First-principles data

| crystal | symmetry | case | experiment | method | remark | result |
|---|---|---|---|---|---|---|
| Pd3NiNb4Ta4 | #107 | at p = 6 GPa | - | PET-OMAD-S (machine-learned potential) | without LO-TO splitting | highest Γ-point phonon frequency 234 1/cm |
| AlN | #216 | at p = 16 GPa | AlN (P63mc) at ambient pressure: volume = 10.43 Å³/atom (diffraction) | PET-OMat-S (machine-learned potential) | - | cell volume per atom 9.9 Å3/atom |
| ZnNiSi | #74 | lattice fixed to that of NiZnGa | - | PBEsol+DMFT | - | largest local d moment surviving at long times in the paramagnet 0.043 μ_B; maximum instantaneous local moment of a d shell 0.943 μ_B; mass enhancement m*/m 1.109 |
| SnSi3Ge2N8 | #6 | - | - | DFT (r2SCAN) | - | direction-averaged optical dielectric constant 4.544; mean long-wavelength refractive index 2.132 |
| Ni7Ag | #123 | - | - | DFT (r2SCAN) | - | average DOS within approximately ±0.2 eV of the Fermi level 1.146 states/eV per atom; spin polarization near the Fermi level -72.78 %; maximum spin magnetic moment on a single atom 0.800 μ_B |
| Cd2GeTe4 | #82 | - | - | DFT-PBEsol | - | Hill shear modulus 15.72 GPa; Hill-averaged Young's modulus 40.33 GPa; elastic constant C11 48.20 GPa; elastic constant C12 29.95 GPa; elastic constant C13 22.26 GPa |
| PtRhIrTi | #47 | - | - | RPA@r²SCAN | - | mixing energy relative to TiIrPt2 and TiIrRh2 in the P4/mmm structure -37.99 meV per atom |
| OsTeSe | #31 | lattice fixed to that of FeTeSe | - | GW (G0W0 from HSE06) | - | calculated smallest valence-to-conduction band gap at the same k-point 1.575 eV |
| Ga3AlRb4Si2Ge2 | #44 | - | - | hybrid DFT (HSE06) | doubtful | effective mass of electrons 0.25 m₀ |
| Al3Ag2Sr | #191 | - | - | DFT (r2SCAN) | - | theoretical density 5.272 g cm⁻³; mean nearest-neighbor separation 2.824 angstrom; lattice constant a 5.630 angstrom; lattice parameter c 4.410 angstrom; mean distance between the silver site and the 6 closest atoms 2.739 angstrom |
| KAgF2 | R-3m | - | - | DFT-PBEsol | without LO-TO splitting | highest Γ-point phonon frequency 479 1/cm |
| NbNi5 | F-43m | - | - | hybrid DFT (HSE06) | without LO-TO splitting | highest Γ-point phonon frequency 451 1/cm |
| Co4Fe3Ge | #123 | at p = 4 GPa | - | DFT (r2SCAN) | - | magnetization M 1.96 Bohr magnetons per atom |
| HfSn3S6Se2 | R-3m | - | - | DFT-PBEsol | - | Hill shear modulus 23.85 GPa; Hill-averaged Young's modulus 59.35 GPa; elastic constant C11 71.12 GPa; elastic constant C12 21.13 GPa; elastic constant C13 20.47 GPa |
| In3Rh2 | #164 | uniaxial [0001] strain of -2.4% | - | DFT (r2SCAN) | - | lowest zone-center optical phonon frequency (negative if imaginary) 103.5 1/cm |
| A15 CoV3 | - | - | - | DFT-PBEsol | - | cell volume per atom 12.1 Å3/atom |